{"formula": "LaHBr2", "sg": "P63/mmc", "xc": "r2SCAN+rVV10", "cell volume per atom [A^3/atom]": 25.5}
{"formula": "NH4FeBr3", "sg": "P1", "xc": "r2SCAN+rVV10", "cell volume per atom [A^3/atom]": 16.1}
{"formula": "NaLiCl2", "sg": "P4/nmm", "xc": "r2SCAN0", "cell volume per atom [A^3/atom]": 21.9}
{"formula": "K4ZnP2", "sg": "#166", "xc": "r2SCAN", "cell volume per atom [A^3/atom]": 33.9, "measured": "volume = 34.53 Å³/atom (diffraction)"}
{"formula": "Ni2CoFe3O8", "sg": "#44", "xc": "r2SCAN+U", "cell volume per atom [A^3/atom]": 10.3}
{"formula": "DyCuS2", "sg": "#62", "xc": "r2SCANh", "cell volume per atom [A^3/atom]": 20.7, "measured": "volume = 20.95 Å³/atom (diffraction)"}
{"formula": "SrFe2PdO5", "sg": "P4/mbm", "xc": "r2SCAN", "cell volume per atom [A^3/atom]": 11.7}
{"formula": "TcMnSn4", "sg": "I422", "xc": "r2SCAN", "cell volume per atom [A^3/atom]": 20.2}